Calculated properties

When CaMg2Pt (space group No. 63) is calculated with PBE, the volume per atom is 23.0 Å³ per atom.
We ran r²SCAN on Ir2Pt2B (space group No. 194) and found that its volume per atom is 13.2 Å³ per atom.
When KMo3Te3 (space group No. 176) is calculated with r²SCAN, the volume per atom is 27.4 Å³ per atom.
We ran PBE on Sc2Pt (space group No. 140) and found that its volume per atom is 20.9 Å³ per atom. As measured, Sc2Pt (Pnma) has a volume of 20.24 Å³/atom (diffraction).
When BaMnSn (space group No. 129) is calculated with r²SCAN, the volume per atom is 31.2 Å³ per atom.
When CaHfNi4Si4 (space group P4/mmm) is calculated with r²SCAN, the volume per atom is 14.2 Å³ per atom.
We ran r²SCAN on InNb(PO4)2 (space group C2/m) and found that its volume per atom is 15.7 Å³ per atom.
When GdPt2Si2 (space group No. 139) is calculated with r²SCAN, the volume per atom is 17.3 Å³ per atom. Experiment gives GdPt2Si2 (P4/nmm) a volume of 17.17 Å³/atom (diffraction).
When MgMn2Cl6 (space group No. 58) is calculated with r2SCAN+U+rVV10, the volume per atom is 21.9 Å³ per atom.
When BeNi2F9 (space group P1) is calculated with r2SCAN+U, the volume per atom is 10.8 Å³ per atom.
We ran r²SCAN on Dion–Jacobson layered perovskite RbSr2Ta3O10 and found that its volume per atom is 14.7 Å³ per atom.
When CoPd2O4 (space group No. 74) is calculated with r2SCAN+U, the volume per atom is 11.7 Å³ per atom.
We ran r2SCAN+rVV10 on MnPtO4 (space group No. 1) and found that its volume per atom is 10.2 Å³ per atom.
We ran PBE on EuIrGe (space group Pnma) and found that its volume per atom is 20.1 Å³ per atom.
We ran r²SCAN on MgZrF6 (space group No. 148) and found that its volume per atom is 15.2 Å³ per atom.
We ran r2SCAN+rVV10 on NbTe2 (space group No. 194) and found that its volume per atom is 27.2 Å³ per atom. As measured, NbTe2 (C2/m) has a volume of 26.20 Å³/atom (diffraction).